DFT results

DFT (PBE) gives Ge3Sb4 (P6_3/m) a density of 4.845 g/cm³, an average nearest-neighbour interatomic distance of 2.740 Å, a length of lattice vector a of 11.24 Å, a cell length c of 4.415 Å and a mean Sb-site bond distance (CN = 3) of 2.754 Å. DFT (PBE) gives marcasite-type ruthenium diarsenide a hole conductivity effective mass (directional harmonic mean) of 0.283 m₀. DFT (PBEsol) predicts that Ga3AlAs3Sb (P3m1) has a B0 of 63 GPa. DFT (PBE) predicts that CoHfO3 (R-3) (remark: doubtful: the gap is so narrow that the bands may be inverted) has an electron effective mass m* of 1.80 m₀. DFT (PBEsol) gives MgZrN2 (R-3m) a low-frequency dielectric constant of 47.9. GFN1-xTB (tight binding) predicts that ordered GaP0.2As0.8 (R3m) has a B0 of 59 GPa. PBE+D3(BJ) gives PbGeO4 (I4_1md) an average volume per atom of 12.1 Å3/atom. DFT-LDA predicts that cobalt ferrite (Fd-3m) (P = 10 GPa) has an average DOS within approximately ±0.4 eV of the Fermi level of 0.892 states/eV per atom, a spin polarisation near the Fermi level of -83.19 % and a maximum spin magnetic moment on a single atom of 2.062 μB. PBE+D3(BJ) gives KNa7B4O10 (P1) (remark: doubtful) a hole conductivity effective mass (directional harmonic mean) of 5.665 m₀. HSE06 hybrid DFT predicts that Ba2SnSi2O8 (P4bm) has a calculated min. direct gap of 4.832 eV. DFT (PBE) predicts that NaBiSSe (I41md) (remark: doubtful: the k-points may have missed a band edge, or a crossing of bands) has a calculated E_gap of 0.70 eV. PBE0 predicts that HfTiSn3S5Se5 (P3m1) has a calculated min. direct gap of 1.451 eV. PW91 gives PbGe (I-4m2) a calculated E_gap of 0.00 eV. r2SCAN meta-GGA gives ordered Sn0.875Si0.125 (P3m1) an average volume per atom of 33.2 Å3/atom. DFT (PBEsol) gives ordered CdSe0.75Te0.25 (Pmm2) an E_form of -0.51 eV atom⁻¹. DFT (PBE) gives FeCo7 (P4/mmm) an average volume per atom of 11.0 Å3/atom. HSE03 gives a 2D sheet of W2MoS4Se2 (remark: doubtful) an electron affinity (EA) of 3.93 eV. DFT-LDA gives Ga4Al2P3As3 (P3m1) a hole conductivity effective mass (directional harmonic mean) of 0.203 m₀. DFT (PBEsol) gives MgCdSn2As4 (I-4) an average volume per atom of 27.8 Å3/atom. DFT (PBE) predicts that NaLiFe2O4 (P2/m) has an average volume per atom of 9.6 Å3/atom. DFT-LDA gives Fe5Co2Ni3 (P2/m) an average DOS within approximately ±0.2 eV of the Fermi level of 0.883 states/eV per atom, a spin polarisation near the Fermi level of -52.21 % and a maximum spin magnetic moment on a single atom of 2.622 μB. DFT (PBEsol) predicts that wurtzite aluminum nitride (P6_3mc) has a calculated min. direct gap of 4.063 eV. When AlN (P63mc) is measured, the band gap is 6.02 eV (298 K, direct). DFT (PBE) gives rutile hafnium oxide (P4_2/mnm) an E_form of -3.46 eV atom⁻¹. In experiments on HfO2 (phase not stated), the formation enthalpy is -1114 kJ/mol, or -3.849 eV/atom (298 K). PET-OMAD-S (machine-learned potential) predicts that WP (P-6m2) has an average volume per atom of 14.2 Å3/atom. In experiments on WP (Pnma), the volume is 14.39 Å³/atom (diffraction).